DFT results

With SCAN, we obtain for K1 La1 O6 Ru2 [#123] (remark: doubtful) a magnetic moment of 0.01 μB/atom.

With PBEsol, we obtain for gadolinium dodecaboride [#225] (+1% uniaxial strain along [110]) a magnetic moment of 0.53 μB/atom.

Calculations on Fe1 Mn1 Te2 [#164] (+1% biaxial strain in the (0001) plane) with r2SCAN+rVV10 yield a magnetic moment of 1.26 μB/atom.

Calculations on Mn1 Rb2 Te2 [#72] (-0.75% biaxial strain in the (001) plane) with PBE yield a magnetic moment of 1.00 μB/atom.

Calculations on Co2 Pd1 [#164] (+1.5% biaxial strain in the (0001) plane) with SCAN yield a magnetic moment of 1.33 μB/atom.

With revPBE, we obtain for hcp Co [P63/mmc] a magnetic moment of 1.65 μB/atom. Measurements on Co (P63/mmc) find a saturation moment per atom of 1.72 μB (bulk).

Calculations on Al2 Fe1 La1 O6 [#121] with PBEsol (remark: not the ground state) yield a magnetic moment of 0.50 μB/atom.

With PBEsol+U, we obtain for double perovskite Ba₂CoMoO₆ a magnetic moment of 0.30 μB/atom.

Calculations on Fe3Pt4Ni5 [Pmmm] (+1.2% uniaxial strain along [001]) with LDA yield a magnetic moment of 1.12 μB/atom.

With PBEsol, we obtain for Hf1 Te6 V1 Zr1 [#156] a magnetic moment of 0.14 μB/atom.

Calculations on Sc2Zr2Ni4Si7 [I4/mmm] with PBE yield a magnetic moment of 0.00 μB/atom.

Calculations on Pb2RuNbO6 [P4/mmm] (at 1.5 GPa) with optB88-vdW yield a magnetic moment of 0.04 μB/atom.

With revTPSS, we obtain for Co2 Cu4 Ni1 Pt1 [#99] a magnetic moment of 0.50 μB/atom.

With r2SCAN, we obtain for Ge3 O9 Tl1 V1 [#188] a magnetic moment of 0.00 μB/atom.

With WC, we obtain for O2 Ru1 S2 Sr2 [#139] (-1.5% biaxial strain in the (110) plane) a magnetic moment of 0.26 μB/atom.

Calculations on Ba2 Mn1 O3 [#15] with r2SCAN yield a magnetic moment of 0.00 μB/atom.

With LDA, we obtain for iron palladium [#166] (at 1.5 GPa) a magnetic moment of 1.55 μB/atom. Measurements on Fe0.5Pd0.5 (alloy, Fm-3m) at ambient pressure find a saturation moment per atom of 1.586 μB.

Calculations on LiMnAsO4 [I-4] (+1.6% uniaxial strain along [001]) with PBE+U yield a magnetic moment of 0.71 μB/atom.

With PBE+U, we obtain for Cr3 O7 Sb1 [#160] a magnetic moment of 0.82 μB/atom.

Calculations on Co1 Si1 Ti1 [#62] with PBE yield a magnetic moment of 0.00 μB/atom.

Calculations on Ge1 Pd1 Ru1 [#129] with WC (remark: doubtful) yield a magnetic moment of 0.00 μB/atom.

With PBE, we obtain for Co1 O2 Zn1 [#156] (+1.5% biaxial strain in the (0001) plane) (remark: not the ground state) a magnetic moment of 0.75 μB/atom.

With LDA, we obtain for B2 NiMn [#221] a magnetic moment of 2.16 μB/atom.

With PBE+U, we obtain for Mn4PbO8 [C2/m] a magnetic moment of 1.23 μB/atom.

With PBEsol, we obtain for Al1 In1 Mn1 [#69] (-0.8% biaxial strain in the (010) plane) a magnetic moment of 0.46 μB/atom.

With PBE+U, we obtain for Mn2 O4 Te1 [#14] a magnetic moment of 0.00 μB/atom.

Calculations on Ni3 Pt5 [#35] (+2% biaxial strain in the (100) plane) with PBE yield a magnetic moment of 0.51 μB/atom.

With r2SCAN, we obtain for PtCrO2 [R-3m] (remark: not the ground state) a magnetic moment of 0.73 μB/atom.

Calculations on Ba2 Nb1 O6 Ru1 [#123] (at 1.5 GPa) with PBE yield a magnetic moment of 0.01 μB/atom.

With PBEsol, we obtain for Fe1 Mn2 Ni1 [#123] (-2.25% biaxial strain in the (100) plane) a magnetic moment of 1.80 μB/atom.

Calculations on Fe1 Ge2 La2 Mo1 [#115] (on the lattice of La2MoFeSi2) with PBE yield a magnetic moment of 0.31 μB/atom.

Calculations on Ce1 Cu1 Gd1 O4 [#63] with HSE06 yield a magnetic moment of 1.08 μB/atom.